Crystal & Symmetry & Theory & Mean atomic volume [Å³/atom] & observed \\
\hline
Se₂Ti & P6₃mc & LDA & 20 & Se2Ti (P-3m1): volume = 21.60 Å³/atom (diffraction) \\
Be2MgCdSe4 & I-4 & HSE06 & 22 & - \\
rocksalt GaN & - & LDA & 9 & GaN (P63mc): volume = 11.52 Å³/atom (diffraction) \\
HLiRb₂Te & P4/mmm & r²SCAN & 30 & - \\